We ran GGA-PBE on SnFe2SrO6 in P4/mmm (at 1.5 GPa) and found that its net magnetization is 0.70 μ_B/atom. When δ-WN in P-6m2 (+1% uniaxial strain along [1-100]) is calculated with GGA-PBEsol, the average transverse strain is -0.244 %. When pyrite-type platinum diphosphide in Pa-3 (-1.5% biaxial strain in the (001) plane) is calculated with r2SCAN meta-GGA (remark: doubtful), the effective mass of electrons is 0.25 mₑ. We ran PET-MAD-S 1.6 (machine-learned potential) on LiLaW2O8 in I-4 and found that its atomic volume is 13.4 Å^3/atom. We ran GGA-PBE on PbSi2Ge3 in Cm (on the lattice of SnSi2Ge3) and found that its N(E) within ~0.4 eV of EF is 0.087 states/eV per atom, its arithmetic mean of the Voigt and Reuss shear moduli is 38.18 GPa and its E_Hill is 95.71 GPa. We ran GGA-PBE on Nb2C in P-3m1 (+0.5% biaxial strain in the (0001) plane) (remark: without LO-TO splitting) and found that its highest Γ-point phonon frequency is 599 cm-1. We ran vdW-DF-cx on Mo2Co in Fmmm and found that its lowest ω_opt(Γ) (< 0 if imaginary) is 127.5 cm-1. We ran GGA-PBEsol on ordered W0.5Mo0.5O3 in P2_1/m (-0.5% biaxial strain in the (001) plane) and found that its atomic volume is 13.9 Å^3/atom. We ran HSE06@PBE on sinoite (disilicon dinitride oxide) (+1% uniaxial strain along [100]) and found that its calculated band gap Eg is 6.31 eV. When rock salt sodium fluoride in Fm-3m (+2% biaxial strain in the (001) plane, other dimensions held) is calculated with HSE06@PBE, the calculated minimum vertical band gap is 8.489 eV. Experimentally, unstrained NaF (Fm-3m) has a band gap of 11.5 eV (approximate value). We ran MACE-MPA-0 (machine-learned potential) on RhNiAl2 in P4/mmm (at 6 GPa) (remark: without LO-TO splitting) and found that its highest Γ-point phonon frequency is 395 cm-1. We ran HSE03 on SnGeSeTe in Pmc2_1 (+1% biaxial strain in the (100) plane) and found that its calculated band gap Eg is 0.64 eV. When TiW3 in R-3m is calculated with MACE-MPA-0 (machine-learned potential), the atomic volume is 16.0 Å^3/atom. When In2GaAlS6 in P-6m2 is calculated with GGA-PBEsol, the lowest ω_opt(Γ) (< 0 if imaginary) is -120.2 cm-1. We ran GGA-PBEsol on Al7N2P3As2 in Cm and found that its directional harmonic mean hole mass ⟨1/mh*⟩⁻¹ is 0.474 mₑ. We ran r2SCAN meta-GGA on AuCu3Sb4 in P2/m (remark: doubtful: it includes the strain energy of another functional's geometry) and found that its formation energy per atom is 0.03 eV per atom. We ran PET-OMat-S (machine-learned potential) on Mo6PtAl in Pm-3 (+1.5% uniaxial strain along [110]) and found that its strain energy is 2.212 meV atom⁻¹ and its stress along the uniaxial loading direction (positive for tension) is 3.088 GPa. We ran GGA-PBE on TiSiC2 in P63mc (remark: without LO-TO splitting) and found that its highest Γ-point phonon frequency is 782 cm-1. When 1T-nickel ditelluride in P-3m1 is calculated with rev-vdW-DF2, the atomic volume is 22.6 Å^3/atom. Measurements on it find a volume of 22.94 Å³/atom (diffraction). We ran rVV10 on ZrPtS4 in C2/m (+0.8% uniaxial strain along [001]) and found that its length of lattice vector a is 12.84 Å, its cell parameter along the b axis is 3.651 Å, its lattice parameter c is 6.077 Å, its ρ is 5.340 g/cm3, its average distance from each atom to its closest neighbor is 2.488 Å and its minimum first-shell distance around Zr is 2.576 Å. When MoCr2O9 in P4/mmm (at 5 GPa) is calculated with AM05 (remark: doubtful), the N(E) within ~0.4 eV of EF is 0.453 states/eV per atom. When BaSnO3 in Pm-3m (on the lattice of BaFeO3) is calculated with r2SCAN meta-GGA, the calculated minimum vertical band gap is 4.027 eV. Experiment gives unstrained BaSnO3 (cubic perovskite, Pm-3m) a smallest direct gap of 3.57 eV (single crystal, 300 K, STEM-EELS). When Ba2OI2 in Cmmm is calculated with GGA-PBE, the atomic volume is 36.5 Å^3/atom. When Zn2CdMgSi2O8 in C2 (-1% biaxial strain in the (010) plane) is calculated with r2SCAN meta-GGA, the atomic volume is 12.0 Å^3/atom.